First-principles data

| crystal | space group | case | theory | remark | result | measured |
|---|---|---|---|---|---|---|
| cubic RbCsPtI6 | #216 | - | DFT-PBEsol | - | mass density 5.534 g/cm3; average nearest-neighbor distance 2.961 Å; unit-cell parameter a 11.21 Å; mean distance between the cesium site and the 12 closest atoms 3.967 Å | - |
| trigonal ScGe2InTe5 | #156 | - | rev-vdW-DF2 | - | mass density 5.998 g/cm3; average nearest-neighbor distance 2.915 Å; unit-cell parameter a 4.211 Å; lattice parameter c 17.00 Å; mean distance between the indium site and the 6 closest atoms 3.040 Å | - |
| AlNbAs2Br2 | - | sheet | PBE+SOC | - | calculated smallest direct gap 0.730 eV | - |
| cubic KCaCl3 | - | - | optB88-vdW | - | formation enthalpy -2.6 eV/atom | KCaCl3 (orthorhombic, Pnma): formation enthalpy -1244.3 kJ/mol (298 K) |
| K2OsBr6 | Fm-3m | +2% uniaxial strain along [001] | DFT-r2SCAN | - | electronic density of states near the Fermi level (within about 0.2 eV) 0.468 states/eV per atom; spin polarization ratio near the Fermi energy -100 %; largest local spin magnetic moment μ_spin 1.514 μ_B | - |
| HfTiN | Cmmm | -0.5% uniaxial strain along [100] | DFT-r2SCAN | - | longest center-to-vertex distance in the N coordination polyhedron 2.219 Å; average Poisson strain 0.093 % | - |
| orthorhombic Ta2O5 | #65 | +1.6% biaxial strain in the (001) plane, other dimensions held | DFT-r2SCAN | - | calculated smallest direct gap 3.288 eV | unstrained Ta2O5 (Amm2): band gap 4.0 eV (powder, diffuse reflectance) |
| SnSi4 | C2 | on the lattice of GeSi4 | AM05 | - | calculated smallest direct gap 0.950 eV | - |
| tetragonal CuAl | #123 | - | PBEsol+D3(BJ) | - | electronic density of states near the Fermi level (within about 0.2 eV) 0.286 states/eV per atom | - |
| InGa3Al2N6 | Cm | - | DFT-PBE | - | hole eff. mass (directional harmonic avg.) 0.601 m₀ | - |
| Ag2CoAl | P3m1 | at 2.5 GPa | DFT-r2SCAN | - | volume 15 Å3/atom | - |
| LiWO3 | Pm-3m | - | r2SCAN+D3(BJ) | - | electronic density of states near the Fermi level (within about 0.2 eV) 0.195 states/eV per atom | - |
| rhombohedral BaCdF4 | #166 | - | DFT (LDA) | doubtful | hole eff. mass (directional harmonic avg.) 5.073 m₀ | - |
| LaScO3 | P3m1 | - | DFT-PBEsol | without LO-TO splitting | top zone-centre optical mode 576 cm^-1 | - |
| MoS2 | - | freestanding sheet | rSCAN | - | ionisation energy 6.2 eV | - |
| tetragonal ordered CsSnCl1.5Br1.5 | #115 | +3.6% uniaxial strain along [100], other dimensions held | HSE06@PBE | - | calculated E_gap 1.5 eV | unstrained CsSnCl1.5Br1.5 (alloy, Pm-3m): band gap 2.26 eV (diffuse reflectance) |